DFT results

Crystal & Symmetry & Case & Functional & Remark & Result & experimental value \\
\hline
YAuOS & Cmme & - & RS-DDH & - & calculated smallest direct gap 1.189 eV & - \\
Sn3GeS2Se6 & P3m1, trigonal & (0001) biaxial strain, ε = +1.6% & r²SCANh & - & calculated smallest direct gap 1.200 eV & - \\
BeCd2O3 & Imm2, orthorhombic & (001)-plane biaxial strain: -2.4%, cell clamped out of plane & HSE06 hybrid DFT & - & calculated smallest direct gap 2.011 eV; energy relative to the unstrained cell 12.44 meV/atom; mean in-plane stress, positive in tension -7.077 GPa & - \\
MgAg2SnTe4 & I-42m, tetragonal & - & HSE06 hybrid DFT & - & calculated smallest direct gap 0.821 eV & - \\
CsRbCd2P2 & P4mm & +1.6% biaxial strain in the (001) plane, other dimensions held & HSE06 hybrid DFT & - & calculated smallest direct gap 1.179 eV; energy relative to the unstrained cell 3.304 meV/atom; mean in-plane stress, positive in tension 1.096 GPa & - \\
spinel ZnGa2O4 & Fd-3m, cubic & [110] axis strained uniaxially by +1.5% & HSE06 hybrid DFT & - & calculated smallest direct gap 4.482 eV; energy relative to the unstrained cell 1.720 meV/atom; uniaxial stress, positive in tension 3.534 GPa & - \\
Cl3F & Cmc2_1, orthorhombic & under 2 GPa pressure & HSE06+D3 & - & calculated smallest direct gap 4.438 eV & - \\
BaCd2O3 & P-3m1 & on the lattice of SrCd2O3 & HLE16 & - & calculated smallest direct gap 2.533 eV & - \\
BaCd2S3 & Immm, orthorhombic & - & HSE06 hybrid DFT & - & calculated smallest direct gap 1.864 eV & - \\
Cs2TlVSe4 & I-42m, tetragonal & [110] axis strained by -2.25%, remaining dimensions unchanged & AK13 & - & calculated smallest direct gap 2.076 eV & - \\
BeCN2 & I-4m2, tetragonal & under 10 GPa pressure & GW (G₀W₀@HSE06) & - & calculated smallest direct gap 6.862 eV & - \\
MgPbF6 & R-3, rhombohedral & - & optPBE-vdW & - & calculated smallest direct gap 2.971 eV & - \\
FrCs4HBr4 & I4/m, tetragonal & [100] axis strained uniaxially by -1.5% & HSE06 hybrid DFT & - & calculated smallest direct gap 4.131 eV; energy relative to the unstrained cell 0.566 meV/atom; uniaxial stress, positive in tension -0.257 GPa & - \\
GeBi2Te4 & R-3m, rhombohedral & [0001] axis strained uniaxially by -1% & DFT-LDA & - & calculated smallest direct gap 0.529 eV & unstrained GeBi2Te4 (R-3m): band gap = 0.2 eV \\
SrCaIn4O8 & F-43m & on the lattice of SrCaSc4O8 & r²SCAN0 & - & calculated smallest direct gap 4.870 eV & - \\
Zn3Se2Te & P3m1 & - & r²SCAN-L & - & calculated smallest direct gap 0.844 eV & - \\
Ca4N2ClI & P-6m2, hexagonal & [11-20] axis strained uniaxially by -1% & HSE06 hybrid DFT & - & calculated smallest direct gap 3.479 eV; energy relative to the unstrained cell 0.749 meV/atom; uniaxial stress, positive in tension -1.159 GPa & - \\
orthorhombic ZnGeN2 & Pna21 & +2.25% biaxial strain in the (001) plane & B3PW91 & - & calculated smallest direct gap 3.342 eV & unstrained ZnGeN2 (orthorhombic, Pna21): band gap = 3.3 eV \\
BSi2As & I-42d, tetragonal & (001)-plane biaxial strain: +1.5%, cell clamped out of plane & r2SCAN meta-GGA & - & calculated smallest direct gap 0.296 eV & - \\
InGa2N3 & Imm2, orthorhombic & under 7.5 GPa pressure & HSE06 hybrid DFT & - & calculated smallest direct gap 2.115 eV & - \\
Ba4PbO5 & I4, tetragonal & (001) biaxial strain, ε = +3% & HISS+SOC & - & calculated smallest direct gap 4.013 eV & - \\
ordered Cd0.2Zn0.8S & R3m, rhombohedral & - & r2SCAN meta-GGA & - & calculated smallest direct gap 2.118 eV & Cd0.2Zn0.8S (alloy, F-43m): band gap = 3.25 eV (film, 190 nm, optical absorption) \\
Pb3SnS4 & C2/m, monoclinic & (001)-plane biaxial strain: +1.5%, cell clamped out of plane & HSE03 & - & calculated smallest direct gap 0.523 eV & - \\
AlBN2 & Pc, monoclinic & [001] axis strained uniaxially by +1.5% & GW (G₀W₀@HSE06) & - & calculated smallest direct gap 4.989 eV & - \\
LiAgGa2S4 & I-42m, tetragonal & (001) biaxial strain, ε = -1.2% & SCAN & - & calculated smallest direct gap 1.941 eV & - \\
La2GaSbTe6 & Cm, monoclinic & at the lattice parameters of La2InSbTe6 & HSE06+D3(BJ) & doubtful: this method may have relaxed the cell to another structure than the given one & calculated smallest direct gap 1.065 eV & - \\
YScInN3 & P3m1, trigonal & (0001) biaxial strain, ε = -1% & MN15-L & - & calculated smallest direct gap 2.361 eV & - \\
AuC2N3 & Cmcm, orthorhombic & (001) biaxial strain, ε = +1.2% & r²SCAN+D3(BJ) & - & calculated smallest direct gap 2.660 eV & - \\
MgZn5Te6 & P3m1, trigonal & - & GLLB-SC & - & calculated smallest direct gap 2.048 eV & - \\
CaSiO3 & Imma & - & GW (G₀W₀@r²SCAN) & - & calculated smallest direct gap 6.760 eV & - \\
CsKNa2Te2 & P4mm, tetragonal & - & GGA-PBEsol & - & calculated smallest direct gap 1.944 eV & - \\
tetragonal PtS & - & - & GGA-PBEsol & - & calculated smallest direct gap 0.521 eV & band gap = 0.64 eV (thermal gap) \\